Computed values

crystal & symmetry & system & theory & remark & result & expt. \\
\hline
HfWCN & No. 123 & on the lattice of HfNbCN & r2SCAN & - & density of states within about 0.2 eV of the Fermi energy 0.420 states/eV per atom; mean Fermi speed 7.054 10⁵ m/s & - \\
ordered Mg$_{0.5}$Cd$_{0.5}$Co$_2$O$_3$ & No. 156 & +2.25% biaxial strain in the (0001) plane & PW91 & - & largest single-site spin moment (m$_{max}$) 2.614 μ_B & - \\
HfO$_2$ (hafnium(IV) oxide) & No. 137 & - & LDA & - & ρ$_{calc}$ 11.07 g/cm^3; average nearest-neighbour interatomic distance 2.051 angstrom; a 3.527 angstrom; c-axis length 5.075 angstrom; minimum nearest-neighbour distance for Hf 2.051 angstrom & HfO2 (tetragonal, P42/nmc): density 10 g/cm³ (high-temperature form) \\
RuIrGe & No. 129 & - & PBE & - & V/N 15.4 Å3/atom & - \\
InAlO$_3$ & No. 146 & - & SevenNet-l3i5 (machine-learned potential) & without LO-TO splitting & maximum zone-center phonon frequency (no LO-TO splitting) 643 cm-1 & - \\
Al$_3$PAs$_2$ & No. 156 & at 1 GPa & SevenNet-l3i5 (machine-learned potential) & - & V/N 22.2 Å3/atom & - \\
TlMnVF$_6$ & No. 150 & - & PBE+U & - & a 9.778 angstrom; c-axis length 4.968 angstrom & - \\
GdNi$_9$Si$_2$ & No. 141 & - & PBE+U & - & V/N 12.3 Å3/atom & - \\
AgCuRu & No. 156 & - & PBEsol & - & E$_{form}$ 0.34 eV atom⁻¹ & - \\
Mg7ZnO8 & Cmmm & - & PBEsol & without LO-TO splitting & maximum zone-center phonon frequency (no LO-TO splitting) 574 cm-1 & - \\
TiNiSi$_4$ & No. 166 & +0.5% uniaxial strain along [11-20] & PBEsol & - & c-axis length 22.62 angstrom; ρ$_{calc}$ 4.187 g/cm^3; average nearest-neighbour interatomic distance 2.351 angstrom; shortest Ti–neighbor distance in the first coordination shell 2.576 angstrom; longest Ti bond length in the first coordination shell 2.736 angstrom; average lateral strain -0.154 % & - \\
In$_4$Al$_3$P$_7$ & No. 160 & - & PBE & - & V/N 23.9 Å3/atom & - \\
ordered Co$_2$Si$_{0.25}$Ge$_{0.75}$ & No. 187 & at 7.5 GPa & PET-OMAD-S (machine-learned potential) & - & V/N 10.5 Å3/atom & - \\
NbO$_2$ (niobium(IV) oxide) & - & two-dimensional (2D) nanosheet, -0.8% uniaxial strain along a shortest lattice vector & PET-OMAD-S (machine-learned potential) & doubtful & strain energy 0.678 meV/atom; uniaxial stress as force per unit width (positive for tension) -1.049 N/m & - \\
rutile SnO2 & P42/mnm & +1.5% biaxial strain in the (001) plane & LDA & - & electron effective mass 0.20 m0 & unstrained SnO2 (P42/mnm): electron mass 0.3 m_e (density-of-states) \\
Al$_6$P$_5$As & No. 8 & on the lattice of Ga6P5As & LDA & - & theoretical minimum direct band gap 1.720 eV & - \\
cubic Sc2O3 & Ia-3 & - & r2SCAN & - & electron effective mass 1.15 m0 & - \\
theta-aluminum(III) oxide & - & +1% biaxial strain in the (001) plane & PET-OMAD-S+D3(BJ) (machine-learned potential) & - & V/N 9.4 Å3/atom & unstrained Al2O3 (C2/m): volume 9.37 Å³/atom (diffraction) \\
wurtzite copper monochloride & - & +0.5% biaxial strain in the (0001) plane & PBE & - & V/N 20.2 Å3/atom & unstrained CuCl (P63mc): volume 21.25 Å³/atom (diffraction) \\
A-type yttrium sesquioxide & No. 164 & - & GLLB-SC & - & electron effective mass 0.90 m0 & - \\
ScInGa$_2$O$_6$ & No. 146 & - & SevenNet-0 (machine-learned potential) & - & Voigt–Reuss–Hill shear modulus 66.10 GPa; E$_{Hill}$ 176.6 GPa; elastic stiffness c11 291.9 GPa; elastic stiffness c12 151.1 GPa; elastic stiffness c13 119.5 GPa; elastic stiffness c33 255.1 GPa & - \\
SnC$_9$Si$_6$ & No. 156 & - & PET-MAD-S 1.6 (machine-learned potential) & without LO-TO splitting & maximum zone-center phonon frequency (no LO-TO splitting) 1239 cm-1 & - \\
SrPbSn$_2$O$_6$ & No. 123 & - & r2SCAN & - & electron effective mass 0.26 m0 & - \\
ordered HgSe$_{0.5}$Te$_{0.5}$ & No. 115 & -4.5% uniaxial strain along [001], other dimensions held & LDA & without LO-TO splitting & maximum zone-center phonon frequency (no LO-TO splitting) 177 cm-1 & - \\